formula; symmetry; system; measured; theory; remark; theoretical Eg [eV]
AgInSeTe; R3m; +1.2% equibiaxial strain in (0001); -; HSE; -; 0.0
VS2; P-3m1; -; -; HSE; -; 0.0
HfZrMo6N8; Fmmm; -; -; r²SCAN; -; 0.0
K2ZnGeSe4; P4/nbm; lattice fixed to that of Rb2ZnGeSe4; -; HSE; -; 2.4
Al4ZrGeS10; Amm2; -; -; AM05; -; 0.7
Nb; Cccm; -; Nb (Im-3m): band gap = 0 eV (a metal, no gap); HSE; -; 0.0
AgCu7; R-3m; -; -; GGA-PBEsol; -; 0.0
CsInBiH; P3m1; +1% equibiaxial strain in (0001); -; HSE; doubtful; 0.4
MnB4; Immm; -; -; HISS; -; 0.0
NaLiGeTeO6; R3; -; -; PBE0; -; 5.9
Cd3In; Pm-3m; +1.6% equibiaxial strain in (001); -; r2SCAN-L; -; 0.0
HgMgSeTe; R3m; -; -; LDA; -; 0.0
C20H14N2O8; P-1; under an applied pressure of 8 GPa; -; r2SCAN+D4; -; 1.6
Rb5RhTeO2; P4/mmm; lattice fixed to that of Rb5RhSeO2; -; HSE; -; 2.5
Zr6N6TeS2; P-31m; -; -; r²SCAN; -; 0.6
SiO2; P6222; -; SiO2 (hexagonal, P3121): band gap = 8.9 eV (direct); r2SCANh; -; 7.1
TiO2; Ama2; lattice fixed to that of GeO2; unstrained TiO2 (anatase, I41/amd): band gap = 3.23 eV; optB88-vdW; -; 4.0
Bi2Te3; Fdd2; -; Bi2Te3 (rhombohedral tetradymite, R-3m): band gap = 0.15 eV (spectroscopy); HSE; -; 0.6
C4H11NO2; P21/c; under an applied pressure of 1.5 GPa; -; rVV10; -; 5.2
stannite Cu2ZnSiTe4; I-42m; (110) biaxial strain, ε∥ = +3%, ε⊥ = 0; unstrained Cu2ZnSiTe4 (tetragonal, I-42m): band gap = 1.47 eV; LDA; -; 0.0
Ba4Bi2O; I4mm; -; -; HSE; -; 1.1
Cu5Zn4Pb; P4/mmm; -; -; HISS; -; 0.0
Zr3GeP; P1; Cm ordering, 38% unlike pairs; -; HSE; -; 0.0
scheelite-type HfGeO4; -; +1.2% equibiaxial strain in (110); -; optB88-vdW; -; 4.2
Pb2Mg6Se7S; Cm; -; -; HSE; -; 1.6
W2CoRh; P1; P1 ordering, 67% unlike pairs; -; HSE; -; 0.0
Y3ZnN; P4/mmm; -; -; GGA-PBEsol; -; 0.0
Mg2AsN3; Cmce; lattice fixed to that of Mg2PN3; -; SCAN+rVV10; -; 3.3
CoPt3Ni4; Imm2; +1% equibiaxial strain in (100); -; HISS; -; 0.0
C5H6N2O5; P-1; -; -; DD-RSH-CAM; -; 5.3
KInF3; R3; -; -; WC; -; 2.8
BaIrGa2; P63/mmc; -; -; HSE; -; 0.0